Calculated properties

ScNbSi2 (scandium niobium silicide) in No. 31, biaxially strained by +1.2% in the (010) plane | PBE | calculated band gap: 0.00 eV
Au2In3Sb (gold indium antimonide) in No. 160, biaxially strained by -0.75% in the (0001) plane | SCAN | calculated band gap: 0.00 eV
spherocobaltite (CoCO3) | RPBE | calculated band gap: 0.24 eV
baddeleyite-type TiO2 | PBE | calculated band gap: 2.23 eV; vs experimental value: TiO2 (I41/amd): band gap = 3.4 eV
AlBNP in No. 187, under uniaxial strain of +3% in the [11-20] direction | PBEsol+D3(BJ) (remark: doubtful: the gap is so narrow that the bands may be crossed or inverted) | calculated band gap: 0.14 eV
W3Ge2Si4 in No. 8, under an applied pressure of 4 GPa | r2SCAN | calculated band gap: 0.00 eV
rutile-type SiO2 | PBE+D2 | calculated band gap: 5.41 eV; vs experimental value: optical gap = 8.75 eV (single crystal, 290 K, optical absorption threshold)
CsCl-type TlBr | B3LYP | calculated band gap: 2.79 eV; vs experimental value: band gap = 2.68 eV (CsCl type)
HfSnSe2Te2 in No. 6, biaxially strained by +2.4% in the (100) plane | r2SCAN+D3(BJ) | calculated band gap: 0.00 eV
HfW2TiSi4 (hafnium tungsten titanium silicide) in No. 6 | rSCAN | calculated band gap: 0.00 eV
Fe2PtPd9 in P4/mmm, on the lattice of Fe2PtNi9 | PBEsol | calculated band gap: 0.00 eV
NbSSe in P63mc | HSE06 | calculated band gap: 0.00 eV
ZrO2 in Pca21 | rev-vdW-DF2 | calculated band gap: 3.86 eV; vs experimental value: ZrO2 (phase not stated): band gap = 5.8 eV
Pb2SnHfO6 (lead tin hafnium oxide) in No. 160, under uniaxial strain of -4.5% in the [11-20] direction | PBE | calculated band gap: 2.91 eV
B12GeC2 in No. 8 | HSE06@PBE | calculated band gap: 3.31 eV
GaB2N2P in No. 156, under an applied pressure of 4 GPa | GLLB-SC | calculated band gap: 1.14 eV